MACE-MPA-0+D3(BJ) (machine-learned potential) run on tetragonal rubidium tetrachloroplatinate(II) (space group P4/mmm), +3% axial strain in the [110] direction finished: cell volume per atom = 32.3 Å^3/atom
PBEsol run on Nb3InN4 (space group Pm-3m) finished: E_form = -0.63 eV per atom
PET-OMat-S (machine-learned potential) run on AuCu3-type In3Sc, -1.5% biaxial strain parallel to (111) finished: cell volume per atom = 23.2 Å^3/atom [expt.: unstrained In3Sc (Pm-3m): volume 22.18 Å³/atom (diffraction)]
PET-OMat-S+D3(BJ) (machine-learned potential) run on rhombohedral Cd2IP (space group R3m), -0.5% biaxial strain parallel to (0001) finished: cell volume per atom = 31.0 Å^3/atom
HSE06 run on orthorhombic AgCl3Li2 (space group Immm) finished: calculated min. direct gap = 5.306 eV
vdW-DF run on tetragonal PbSnTe2 (space group P4/mmm), +0.75% axial strain in the [100] direction finished: calculated energy gap = 0.42 eV
mBJ run on rhombohedral CdO2Zn (space group R3m) finished: calculated energy gap = 1.69 eV
PBE+U run on trigonal O7Tb2Tl2V2 (space group P-3m1) (remark: 4f levels left out) finished: calculated band gap on the k-point mesh, which may exceed the true gap (0 if below 0.1 eV) = 0.97 eV